ceria (CeO2) (space group Fm-3m), +4.5% shear strain between [001] and [110] / PBEsol+D4 / static dielectric constant: 28; vs expt.: unstrained CeO2 (cubic, Fm-3m): static permittivity = 26
Be6S5O (space group P31m, #157), +0.8% biaxial strain in the (0001) plane / PET-MAD-S 1.6 (machine-learned potential) / volume: 13 Å³ per atom
BaMgAg2In (space group I-4m2, #119) / HSE06 hybrid DFT / formation energy: -0.3 eV per atom
CrAl4 (space group Im-3m, #229) / HSE06 hybrid DFT / volume: 18 Å³ per atom
LaH2Br (space group R-3m, #166), at 1.5 GPa / HSE06+D3 (remark: without LO-TO splitting) / highest zone-center phonon: 1148 cm⁻¹
TaTi3C2N2 (space group P4/mmm) / GFN1-xTB (tight binding) / bulk modulus: 270 GPa
PtSi (space group P4/nmm, #129) / PET-OMat-S (machine-learned potential) (remark: without LO-TO splitting) / highest zone-center phonon: 373 cm⁻¹
Sc2YAl2N5 (space group R3m, #160), +1.5% biaxial strain in the (0001) plane / HISS / lowest optical phonon at the zone centre (negative if imaginary): 116.8 cm⁻¹
SiO2 (space group C222_1, #20), +3% uniaxial strain along [001] / non-SCC DFTB (tight binding) / energy relative to the unstrained cell: 1.159 meV/atom / uniaxial stress, positive in tension: 0.808 GPa
BaCa2LaNi (space group P4/mmm, #123) / optB88-vdW (remark: doubtful: it includes the strain energy of another functional's geometry) / formation energy: -0.1 eV per atom
zinc-blende GaAs (space group F-43m), -1% biaxial strain in the (110) plane / HSE06 hybrid DFT / theoretical band gap: 1.5 eV; vs expt.: unstrained GaAs (zincblende, F-43m): band gap = 1.4 eV
Y2Sc (space group Cmcm, #63) / HSE06 hybrid DFT / volume: 31 Å³ per atom
SrZn2O3 (space group Immm, #71), -4.5% biaxial strain in the (001) plane, other dimensions held / MACE-MPA-0 (machine-learned potential) / energy relative to the unstrained cell: 46.63 meV/atom / mean in-plane stress, positive in tension: -14.31 GPa
Ta2Ni2Ga (space group Cmmm) / GGA-PBEsol / formation energy: -0.3 eV per atom
TeSeO4 (space group C222_1, #20) / MS-B86bl / volume: 16 Å³ per atom; vs expt.: TeSeO4 (P1): volume = 15.14 Å³/atom (diffraction)
MgZn2SeTe2 (space group Imm2, #44) / OFR2 / theoretical band gap: 1.8 eV